{"formula": "SrCaCu₂Ga₂", "sg": "#164", "xc": "PET-OMAD-S (machine-learned potential)", "C44 [GPa]": 25.36, "ν_H": 0.331, "v_L (polycrystal) [km s⁻¹]": 3.640, "v_t (polycrystal) [km s⁻¹]": 1.830, "Debye temperature derived from elastic moduli [K]": 220.1}
{"formula": "Cd₇Sn", "sg": "#225", "xc": "HSE06", "ΔH_f [eV per atom]": 0.03}
{"formula": "copper selenophosphate (Cu₃PSe₄)", "sg": "#215", "case": "+1% biaxial strain in the (001) plane", "xc": "SevenNet-l3i5 (machine-learned potential)", "lowest optical-branch frequency at the BZ center (negative for an imaginary mode) [cm-1]": 38.63}
{"formula": "Cd₂SnPbBi₄", "sg": "#82", "xc": "LDA", "incompressibility [GPa]": 39}
{"formula": "NiGa", "sg": "#63", "case": "on the lattice of NbGa", "xc": "HISS", "remark": "without LO-TO splitting", "ω_max(Γ) [cm-1]": 158}
{"formula": "TiNbP₂", "sg": "#164", "xc": "PBEsol", "lowest optical-branch frequency at the BZ center (negative for an imaginary mode) [cm-1]": 214.4, "phonon-limited in-plane resistivity ρ_ab at 300 K [micro-ohm cm]": 28.29, "phonon-limited resistivity along the c axis at 300 K [micro-ohm cm]": 26.69, "electron-phonon interaction constant lambda": 0.365, "electron mean free path at 300 K [nm]": 4.609}
{"formula": "Ba₂Cu₂SSe₂", "sg": "#12", "xc": "r²SCAN", "remark": "doubtful", "directional harmonic mean hole mass ⟨1/m_h*⟩⁻¹ [mₑ]": 0.694}
{"formula": "BaCd2PtSi", "sg": "I4mm", "xc": "r²SCAN", "intrinsic resistivity at 300 K [micro-ohm cm]": 21.6}
{"formula": "Be₂Zn₂TeSe₃", "sg": "#6", "xc": "HSE06", "calculated minimum vertical band gap [eV]": 2.330}
{"formula": "Mg₃HgS₄", "sg": "#215", "case": "at 4 GPa", "xc": "evGW@r2SCAN", "calculated minimum vertical band gap [eV]": 4.061}
{"formula": "LuF3", "sg": "Pm-3m", "case": "started as R-3c", "xc": "PBEsol", "volume per atom [A^3/atom]": 19.3}
{"formula": "Zr₅C", "sg": "#166", "xc": "PBEsol", "volume per atom [A^3/atom]": 19.7}
{"formula": "MgBe₂SeS₂", "sg": "#9", "case": "-2.4% uniaxial strain along [001]", "xc": "CHGNet 0.3.0+D3(BJ) (machine-learned potential)", "lowest optical-branch frequency at the BZ center (negative for an imaginary mode) [cm-1]": 47.89}
{"formula": "BaPO₃", "sg": "#160", "xc": "MACE-MPA-0 (machine-learned potential)", "remark": "without LO-TO splitting", "ω_max(Γ) [cm-1]": 1128}
{"formula": "Sc2SeTe", "sg": "C2/m", "xc": "HSE12s", "calculated bandgap energy [eV]": 0.00}
{"formula": "Nb3AlC", "sg": "Pm-3m", "xc": "N12", "lowest optical-branch frequency at the BZ center (negative for an imaginary mode) [cm-1]": 196.0}
{"formula": "Ti₂GeN", "sg": "#166", "xc": "PET-OMAD-S (machine-learned potential)", "lowest optical-branch frequency at the BZ center (negative for an imaginary mode) [cm-1]": 98.01}
{"formula": "Sr₂CoZnO₂Se₂", "sg": "#156", "case": "-0.5% uniaxial strain along [11-20]", "xc": "v2-sregTM", "remark": "not the ground state", "net magnetic moment μ [μB per atom]": 0.37}
{"formula": "Fe8Co2SnSi", "sg": "I4/mmm", "xc": "HSE06", "ΔH_f [eV per atom]": -0.03}
{"formula": "In₄NAs₂Sb", "sg": "#121", "case": "at 0.5 GPa", "xc": "PET-OMAD-S+D3(BJ) (machine-learned potential)", "lowest optical-branch frequency at the BZ center (negative for an imaginary mode) [cm-1]": 46.38}
{"formula": "Cu₂SnTe₃", "sg": "#44", "case": "at 3 GPa", "xc": "PET-OMat-S (machine-learned potential)", "lowest optical-branch frequency at the BZ center (negative for an imaginary mode) [cm-1]": 37.79}
{"formula": "La₂Ir₂Ni", "sg": "#71", "case": "+1.5% biaxial strain in the (001) plane", "xc": "r²SCAN", "remark": "without LO-TO splitting", "ω_max(Γ) [cm-1]": 212}
{"formula": "tellurium trioxide (TeO₃)", "sg": "#167", "case": "-2% biaxial strain in the (0001) plane", "xc": "r²SCAN", "remark": "without LO-TO splitting", "ω_max(Γ) [cm-1]": 864}
{"formula": "Rb₂KPdCl₂F₄", "sg": "#87", "xc": "PBEsol", "density of states within about 0.4 eV of the Fermi energy [states/eV per atom]": 0.279, "highest Γ-point phonon frequency of the simulation cell [cm-1]": 494.0}
{"formula": "rock-salt thallous bromide", "xc": "LDA", "remark": "without LO-TO splitting", "ω_max(Γ) [cm-1]": 68, "experiment": "TlBr (Pm-3m): zone-centre TO phonon 43 cm⁻¹ (infrared reflectivity oscillator fit)"}
{"formula": "beta-gallia", "xc": "DD-RSH-CAM", "calculated bandgap energy [eV]": 5.91, "experiment": "band gap 4.9 eV (direct)"}
{"formula": "Ca₄TaNbAs₆", "sg": "#5", "xc": "PET-OMat-S (machine-learned potential)", "ΔH_f [eV per atom]": -0.72}
{"formula": "MgCu₂SiSeTe₃", "sg": "#8", "case": "+2.25% biaxial strain in the (001) plane, other dimensions held", "xc": "HISS", "remark": "without LO-TO splitting", "ω_max(Γ) [cm-1]": 386}
{"formula": "CaIrSi₃", "sg": "#107", "xc": "PBEsol+U", "volume per atom [A^3/atom]": 17.1}
{"formula": "Cu₂In₂SO₃", "sg": "#8", "xc": "HSE06", "remark": "doubtful: it includes the strain energy of another functional's geometry", "ΔH_f [eV per atom]": -0.96}
{"formula": "wurtzite boron phosphide", "sg": "#186", "xc": "PBEsol on HSE06 bands + spin-orbit coupling", "remark": "doubtful", "mobility of holes parallel to the basal plane at T = 300 K [cm²/Vs]": 2168, "c-axis hole mobility at 300 K [cm²/Vs]": 1718, "in-plane averaged hole mobility μ_h (strained plane, T = 300 K) [cm²/Vs]": 2168, "300 K hole mobility in the direction normal to the strained plane [cm²/Vs]": 1718, "experiment": "BP (F-43m): hole mobility 500 cm²/(V s) (1e+18 carriers per cm³, 295 K), hole mobility 70 cm²/(V s) (300 K); BP (zincblende, F-43m): hole mobility 500 cm²/(V s) (300 K, heavy holes)"}
{"formula": "Mg₃BeH₄F₄", "sg": "#5", "xc": "r²SCAN", "total (electronic + ionic) dielectric constant": 3.3}